Computed values

magnesium zinc oxide Mg₂ZnO₃ [Immm, no. 71]
functional: HSE
theoretical electronic band gap: 4.8 eV

RhSn2 [I4/mcm]
functional: r²SCAN
ΔHf: -0.4 eV atom⁻¹

Ho6ZnS4 [Cmcm]
functional: r2SCAN+rVV10
ΔHf: -1.8 eV atom⁻¹

Cu₂CdGeTe₃S [Cm, no. 8]
functional: HSE
theoretical electronic band gap: 0.8 eV

Sc₂GeO₅ [C2/c, no. 15]
functional: r2SCAN+rVV10
mean atomic volume: 12 Å³/atom

ordered Ga₀.₅Al₀.₅Sb [R3m, no. 160]
functional: HSE
HSE06 BTE lattice thermal conductivity κL in the best-conducting direction at 300 K: 44.15 W/(m K)

rock-salt ScS [Fm3̄m, no. 225], compare: structure
functional: RPBE
GGA-RPBE atomic volume: 18.27 Å³/atom
E_form (GGA-RPBE): -1.759 eV atom⁻¹
lab value: volume 17.23 Å³/atom (diffraction), formation enthalpy -413 kJ/mol (powder, 298 K, mass-loss Knudsen effusion)

tin tantalum selenide SnTa₂Se₄ [Imm2, no. 44]
functional: r2SCAN+rVV10
majority-minus-minority spin polarisation of the current: 0.00 %
root-mean-square Fermi speed ⟨v_F²⟩^(1/2): 3.25 10⁵ m/s
ωp,min over all directions: 1.11 eV
ρλ figure of merit: 40.2 10⁻¹⁶ Ω m²
resistivity times electron mean free path along the axis where the product is smallest: 22.3 10⁻¹⁶ Ω m²
ρ0λ along the worst transport axis: 111.2 10⁻¹⁶ Ω m²

Sr3MoN4 [C2/c]
functional: HSE
mean atomic volume: 19 Å³/atom
lab value: volume 18.70 Å³/atom (293 K, diffraction)

Cu₂BeSiTe₄ [I4̄2m, no. 121]
functional: r²SCAN
optical dielectric constant calculated with r2SCAN: 10.71

Zr-Zn compound Zr₂Zn [I4/mmm, no. 139], (112)-oriented surface
functional: r2SCAN+rVV10
vacuum work function: 3.9 eV

barium zirconium oxide Ba₆ZrO₈ [Fm3̄m, no. 225]
functional: r²SCAN
ΔHf: -3.0 eV atom⁻¹